DFT results

We ran r2SCAN meta-GGA on BAl3SbAs3 [P3m1] and found that its bulk elastic modulus is 74 GPa.

When Ag2InAlSSe3 [P1] is calculated with DFT (PBEsol), the threshold energy for strong absorption (10 per micrometer) is 2.026 eV, the R(589 nm) is 31.30 %, the 589 nm refractive index is 3.433, the k at 589 nm is 0.581, the 193 nm refractive index is 1.903 and the k at 193 nm is 1.950.

When SbNi7O12 [No. 8] is calculated with r2SCAN meta-GGA, the highest spin moment of any atom is 1.120 Bohr magnetons.

When CsNbS2 [P-6m2] is calculated with vdW-DF-C09, the formation enthalpy is -1.54 eV/atom.

We ran DFT (PBEsol) on ordered CoCu2Al2.5In1.5 [No. 5] and found that its N(E) within ~0.4 eV of EF is 0.355 states/eV per atom.

We ran r2SCAN meta-GGA on Pb4CdS2Te3 [Cm] and found that its directional harmonic mean hole mass ⟨1/mh*⟩⁻¹ is 0.254 m_e.

We ran r2SCAN meta-GGA on AlCuF6 [No. 147] (-1.6% biaxial strain in the (0001) plane) (remark: doubtful) and found that its highest spin moment of any atom is 1.126 Bohr magnetons.

When RhW2Ti3 [No. 139] (I4/mmm order with 67% unlike pairs) is calculated with r2SCAN meta-GGA, the formation enthalpy is -0.26 eV/atom.

When AlKTe2 [No. 71] is calculated with SCAN+rVV10, the cell volume per atom is 38.2 Å3/atom.

We ran r²SCAN+rVV10 on Bi2Ga2Te5 [No. 164] and found that its formation enthalpy is -0.22 eV/atom.

We ran r2SCAN meta-GGA on TaNaF6 [No. 132] (+6.75% shear strain between [001] and [110]) (remark: doubtful) and found that its CBM effective mass is 6.63 m_e.

When ordered CoS0.5Se0.5 [No. 122] is calculated with DFT-LDA, the computed bandgap energy is 0.00 eV.

We ran r2SCAN meta-GGA on Sn4AuNi2 [No. 166] and found that its length of lattice vector a is 4.240 Å, its c-axis lattice parameter is 26.61 Å, its ρ is 9.487 g/cm³ and its mean nearest-neighbour distance is 2.640 Å. As measured, it has a = 4.226 Å (diffraction).

When MoTiGe [No. 62] is calculated with r2SCAN meta-GGA, the longest Ti–neighbour distance in the first coordination sphere is 3.053 Å.

When Ni3Pt4Cu [P4/mmm] (at 10 GPa) is calculated with MS0, the net spin moment is 0.54 μB per atom.

When ordered Sn0.4Ge0.3Si0.3 [No. 44] (-4.5% biaxial strain in the (001) plane) is calculated with DFT (PBEsol), the cell volume per atom is 25.1 Å3/atom.

When C4H5N3O2 [No. 1] (at 1.5 GPa) is calculated with rVV10 (remark: doubtful: it relaxed to a cell whose proportions differ from the given one's by over 8%), the computed smallest direct gap is 1.831 eV.

We ran HSE06 hybrid DFT on Co2BaGe [No. 194] (at 6 GPa) and found that its computed bandgap energy is 0.00 eV.

When C10H4N2S2 [No. 2] is calculated with rVV10, the cell volume per atom is 12.3 Å3/atom. When C10H4N2S2 (P-1) is measured, the volume is 12.78 Å³/atom (173 K, diffraction).

We ran mBEEF on CdGe3Se2Te2 [No. 160] and found that its directional harmonic mean hole mass ⟨1/mh*⟩⁻¹ is 0.271 m_e.

We ran MACE-MPA-0+D3(BJ) (machine-learned potential) on ordered Mg0.5Hg0.5S [No. 156] (remark: without LO-TO splitting) and found that its top zone-centre optical mode is 322 1/cm.

We ran r2SCAN meta-GGA on BiHg2SbO6 [No. 148] and found that its ρ is 9.772 g/cm³, its mean nearest-neighbour distance is 2.080 Å, its length of lattice vector a is 5.781 Å, its c-axis lattice parameter is 14.58 Å and its average Hg-site bond length (3 nearest neighbors) is 2.217 Å.

We ran HSE06+D3(BJ) on GaTlSeTe [No. 160] and found that its computed bandgap energy is 0.16 eV.

We ran r2SCAN meta-GGA on Au5Si3 [No. 123] and found that its ρ is 12.96 g/cm³, its mean nearest-neighbour distance is 2.556 Å, its length of lattice vector a is 3.634 Å, its c-axis lattice parameter is 10.38 Å and its average Si-site bond length (10 nearest neighbors) is 2.826 Å.